Computed values

compound & symmetry & system & theory & remark & result & experiment \\
\hline
Mn$_{2}$ZrTiO$_{6}$ & R3 & - & GGA-PBE & not the ground state; doubtful & hole conductivity effective mass (directional harmonic mean) 3.118 m_e & - \\
Ge4S3Te & R-3m & - & HSE06 hybrid DFT & - & calculated direct band gap 0.366 eV & - \\
SnSi$_{5}$ & P3m1 & - & PET-OMAD-S (machine-learned potential) & - & single-crystal elastic constant C44 32.40 GPa; Poisson's ratio from the Hill-averaged bulk and shear moduli 0.285; empirical Vickers hardness estimate 5.720 GPa; longitudinal sound speed in the polycrystalline material 6.240 km s⁻¹; speed of sound (shear waves, polycrystal) 3.421 km s⁻¹; Θ$_{D}$ (elastic) 404.3 K & - \\
Pb3CdTe4 & P4/mmm & - & PET-OMat-S (machine-learned potential) & - & mean atomic volume 33.9 A^3/atom & - \\
ordered In$_{0.5}$Al$_{0.5}$N & P3m1 & - & GGA-PBEsol & - & unit-cell parameter a 3.307 Å; unit-cell parameter c 5.449 Å; mass per unit volume 5.463 g/cm^3; nearest-neighbor distance averaged over all atoms 1.953 Å; shortest N–neighbor distance in the first coordination shell 1.866 Å; longest N bond length in the first coordination shell 2.177 Å & - \\
LaYO3 & P3m1 & - & SevenNet-l3i5 (machine-learned potential) & - & mean atomic volume 15.3 A^3/atom & - \\
PtNi$_{4}$ & C2/m & NM calculation & GGA-PBEsol & - & unit-cell parameter a 8.339 Å; length of lattice vector b 2.596 Å; unit-cell parameter c 6.143 Å; mass per unit volume 12.55 g/cm^3; nearest-neighbor distance averaged over all atoms 2.449 Å & - \\
YNi$_{2}$CAs & Cmcm & - & GGA-PBE & - & mean atomic volume 14.0 A^3/atom & - \\
Pb$_{2}$ZrTiO$_{6}$ & P4/mmm & relaxed from P4/mmm & GGA-PBE & without LO-TO splitting & highest-frequency Γ mode without LO–TO splitting 761 1/cm & - \\
Ti5Nb5Ge6 & Amm2 & +1.2% uniaxial strain along [100] & GGA-PBE & - & density of states within about 0.4 eV of the Fermi energy 0.728 states/eV per atom & - \\
ordered GaAs$_{0.8}$Sb$_{0.2}$ & R3m & +1.2% axial strain in the [0001] direction & GGA-PBEsol & - & strain-induced change in total energy 1.207 meV/atom; uniaxial stress (tension positive) 1.440 GPa & - \\
SbSeI & Pnma & - & PBE+D3(BJ) & - & longest Sb bond length in the first coordination shell 3.152 Å & - \\
HfSeTe & P3m1 & - & PBE+D3(BJ) & - & mean atomic volume 26.6 A^3/atom & - \\
Cr$_{2}$MoO$_{9}$ & Cmmm & - & GGA-PBEsol & - & calculated energy band gap 0.00 eV & - \\
AgLiTaNbO$_{6}$ & R3 & +1% axial strain in the [0001] direction & GGA-PBE & doubtful & hole conductivity effective mass (directional harmonic mean) 1.818 m_e & - \\
ordered Mg$_{0.5}$Zn$_{0.5}$Te & P3m1 & at the lattice parameters of MgMnTe$_{2}$ & GGA-PBEsol & - & nearest-neighbor distance averaged over all atoms 2.712 Å; ⟨d⟩ from the Zn site to its 4 NNs 2.708 Å & - \\
AlS & - & sheet, on the lattice of GaS & GGA-PBEsol & without LO-TO splitting & highest-frequency Γ mode without LO–TO splitting 492 1/cm & - \\
Sr2HfZrO6 & P4/mmm & - & DFT-LDA & - & formation enthalpy -3.71 eV/atom & - \\
ordered Si$_{0.5}$Ge$_{0.125}$Sn$_{0.375}$ & Cmm2 & - & PET-OMAD-S (machine-learned potential) & - & bulk modulus B 62 GPa & - \\
WMo$_{2}$VS$_{8}$ & Imm2 & under biaxial strain of -1.2% in the (010) plane & DFT-LDA & - & mean atomic volume 16.3 A^3/atom & - \\
YGaScN$_{3}$ & Cm & at the lattice parameters of YGaAlN$_{3}$ & GGA-PBEsol & - & calculated direct band gap 3.043 eV & - \\
Lu$_{2}$Zn$_{17}$ & R$\bar{3}$m & under biaxial strain of +2.4% in the (0001) plane & GGA-PBEsol & - & mean atomic volume 15.5 A^3/atom & unstrained Lu2Zn17 (R-3m): volume 15.85 Å³/atom (diffraction) \\
ordered Mg$_{0.75}$Zn$_{0.25}$O & Cmmm & - & LAK & - & conduction-band effective mass 0.33 m_e & - \\
CaMnOS & Pmmm & - & MACE-MPA-0 (machine-learned potential) & - & lowest ω$_{opt}$(Γ) (< 0 if imaginary) -177.3 1/cm & - \\